Simulation summary

- Zn2GeO4 (space group I-42m): DFT (PBEsol) ε_s 7.6 [observed: Zn2GeO4 (R-3): static permittivity 7.02 (polycrystal, infrared dispersion analysis)]
- CuAl7 (space group Fmmm), on the lattice of AgAl7: DFT (PBEsol) EPC constant λ 0.628, conduction-electron mean free path at room temperature 9.806 nm
- Cu2Sn3 (space group P-3m1): rSCAN calculated band-gap energy 0.00 eV
- TiMo3CN (space group Imm2): r2SCAN meta-GGA formation energy from the elements -0.48 eV/atom
- KGaPH (space group P3m1): DFT (PBEsol) elastic stiffness coefficient c33 41.28 GPa, elastic stiffness coefficient c44 24.59 GPa, Poisson's ratio (Voigt–Reuss–Hill average) 0.224, speed of sound (longitudinal, polycrystalline) 4.978 km s⁻¹, polycrystalline shear wave velocity 2.968 km s⁻¹, Debye temperature Θ_D from the average sound velocity 363.4 K
- BaRu2O6 (space group P-31m): SevenNet-l3i5 (machine-learned potential) Voigt–Reuss–Hill shear modulus 29.73 GPa, modulus of elasticity (Hill average) 79.66 GPa, elastic stiffness coefficient c11 176.6 GPa, elastic stiffness coefficient c12 102.0 GPa, elastic stiffness coefficient c13 52.29 GPa, elastic stiffness coefficient c33 77.44 GPa
- BaCrNiAs2 (space group I-4m2), +1.2% biaxial strain in the (100) plane: DFT (PBEsol) (remark: without LO-TO splitting) maximum zone-center phonon frequency (no LO-TO splitting) 300 cm⁻¹
- MgLa2FeSe6 (space group R-3): r2SCAN meta-GGA N(E) within ~0.2 eV of E_F 0.291 states/eV per atom, spin polarization ratio near the Fermi energy 51.95 %, maximum local spin moment 3.577 μ_B
- CuPtCd4 (space group P4/mmm): HISS (remark: doubtful) PtCd2–CuCd2 mixing energy (Fm-3m endmembers as reference) 2.333 meV per atom
- Ti3Rh (space group Pm-3n): PET-OMAD-S (machine-learned potential) min. optical phonon freq. at Γ (imag. as negative) 149.3 cm⁻¹
- Cs2SeCl4Br2 (space group I4/mmm): r2SCAN meta-GGA density 3.636 g/cm3, average distance from each atom to its closest neighbor 2.752 Å, lattice parameter a 7.570 Å, lattice constant c 10.30 Å, Se-site bond length averaged over the 6 nearest neighbours 2.482 Å
- BaPtZnIn (space group R3m), +0.75% uniaxial strain along [0001]: r2SCAN meta-GGA lattice parameter a 4.500 Å, lattice constant c 18.32 Å, density 7.946 g/cm3, average distance from each atom to its closest neighbor 2.885 Å, shortest Pt nearest-neighbour distance 2.598 Å, distance from Pt to its farthest first-shell neighbor 2.824 Å
- ordered Sn0.25Ge0.25Si0.5O2 (space group Cmmm): r2SCAN meta-GGA electron effective mass 0.33 m_e
- GeHfO3 (space group R3m): r2SCAN meta-GGA atomic volume 14.1 Å³ per atom
- Li2AgBiBr6 (space group R3), +2% biaxial strain in the (0001) plane: DFT (PBEsol) strain-induced change in total energy 2.512 meV per atom, average in-plane stress (tensile positive) 0.741 GPa
- zincblende BeO, -1% biaxial strain in the (110) plane: Tersoff (force field) atomic volume 7.3 Å³ per atom [observed: unstrained BeO (P63mc): volume 6.90 Å³/atom (diffraction)]
- Hf2ZrN (space group Cmmm): r2SCAN meta-GGA N(E) within ~0.2 eV of E_F 0.417 states/eV per atom, Fermi velocity averaged over the Fermi surface 4.273 10⁵ m/s
- IrPdO4 (space group Cmmm), +0.75% biaxial strain in the (001) plane: HSE06 hybrid DFT (remark: without LO-TO splitting) maximum zone-center phonon frequency (no LO-TO splitting) 741 cm⁻¹
- Cs2SnCl4IBr (space group I4mm): HSE06 hybrid DFT atomic volume 37.1 Å³ per atom
- YPb2NbO6 (space group C2/m): r²SCAN+rVV10 formation energy from the elements -2.57 eV/atom
- ScZnRhO4 (space group Imma): LDA+U electron effective mass 0.59 m_e
- Na2H2I3Br (space group Fmm2): BLYP (remark: doubtful: it includes the strain energy of another functional's geometry) formation energy from the elements -0.66 eV/atom
- TiPTe (space group Immm): DFT (PBEsol) bulk modulus K 106 GPa
- Ta2W2Nb (space group C2/m): r2SCAN meta-GGA (remark: without LO-TO splitting) maximum zone-center phonon frequency (no LO-TO splitting) 216 cm⁻¹
- LuPt2Si2 (space group I4/mmm): PET-OMat-S (machine-learned potential) atomic volume 17.0 Å³ per atom [observed: volume 16.67 Å³/atom (diffraction)]
- TiTaGaC (space group P-3m1), +3% biaxial strain in the (0001) plane: DFT (PBEsol) N(E) within ~0.2 eV of E_F 0.334 states/eV per atom, strain-induced change in total energy 26.42 meV per atom, average in-plane stress (tensile positive) 9.859 GPa
- wurtzite ZnO, +5.4% shear strain between [1-100] and [11-20]: Tersoff (force field) strain-induced change in total energy 4.500 meV per atom, shear stress τ 1.964 GPa
- Cd4PbS3Se2 (space group Imm2): HSE06 hybrid DFT calculated band-gap energy 2.26 eV
- Zr2Si2TeSe (space group P4mm), +1% biaxial strain in the (110) plane: r2SCAN meta-GGA atomic volume 21.3 Å³ per atom
- InGa3Al3Sb7 (space group R3m): DFT (PBEsol) Voigt–Reuss–Hill shear modulus 27.53 GPa, modulus of elasticity (Hill average) 69.92 GPa, elastic stiffness coefficient c11 91.10 GPa, elastic stiffness coefficient c12 32.93 GPa, elastic stiffness coefficient c13 27.16 GPa, elastic stiffness coefficient c33 98.93 GPa
- CdI2-type HfSe2, +1% uniaxial strain along [0001]: r²SCAN+D3(BJ) lattice parameter a 3.743 Å, lattice constant c 6.260 Å, density 7.355 g/cm3, average distance from each atom to its closest neighbor 2.663 Å, shortest Se nearest-neighbour distance 2.663 Å, distance from Se to its farthest first-shell neighbor 2.663 Å [observed: unstrained HfSe2 (P-3m1): a = 3.75, c = 6.16 Å (X-ray diffraction), density 7.46 g/cm³]
- Sr2AuP (space group R-3m): PET-OMAD-S (machine-learned potential) Voigt–Reuss–Hill shear modulus 21.16 GPa, modulus of elasticity (Hill average) 52.56 GPa, relative energy E_rel (reference: Fm-3m structure) 61.74 meV per atom, Poisson's ratio (Voigt–Reuss–Hill average) 0.242, speed of sound (longitudinal, polycrystalline) 3.345 km s⁻¹, polycrystalline shear wave velocity 1.951 km s⁻¹